monoclinic Ga2In2TeSeS2 [Cm, monoclinic] by r2SCAN+D3(BJ) → atomic volume 27.4 Å³ per atom
trigonal silver aluminum selenide (AgAlSe2) [P3m1, trigonal], +0.75% axial strain in the [1-100] direction by PBE0 → atomic volume 21.5 Å³ per atom [measured: unstrained AgAlSe2 (I-42d): volume 23.83 Å³/atom (diffraction)]